How well do first-principles methods describe C15 RbBi2?

### Lattice constant a
| source | value | notes |
|---|---|---|
| expt. | 9.601 Å | C15 Cu2Mg type |
| expt. | 9.609 Å | C15 |
| r²SCAN+D3 | 9.551 Å | calculated |
| PBE+D3 | 9.545 Å | calculated |
| BEEF-vdW | 9.809 Å | calculated |
| LDA | 9.376 Å | calculated |
| vdW-DF3-opt2 | 9.555 Å | calculated |
| PBEsol | 9.494 Å | calculated |
| r2SCAN | 9.628 Å | calculated |
| AM05 | 9.532 Å | calculated |
| HSEsol | 9.517 Å | calculated |
| PBE | 9.705 Å | calculated |
| vdW-DF-cx | 9.508 Å | calculated |
| HSE06 | 9.634 Å | calculated |
| PBE0 | 9.634 Å | calculated |
| BLYP | 9.964 Å | calculated |

### Electron-phonon coupling
| source | value | notes |
|---|---|---|
| expt. | 0.82 | single crystal, by McMillan's formula, McMillan formula from measured Tc and calorimetric Debye temperature |
| linear response in PBEsol | 0.91 | calculated |

### Superconducting temperature
| source | value | notes |
|---|---|---|
| expt. | 4.25 K | - |
| expt. | 4.15 K | by magnetic susceptibility, on a polycrystal |
| expt. | 4.2 K | C15 |
| isotropic Eliashberg theory in PBEsol | 3.4 K | calculated |
| anisotropic Eliashberg theory in PBEsol | 3.5 K | calculated |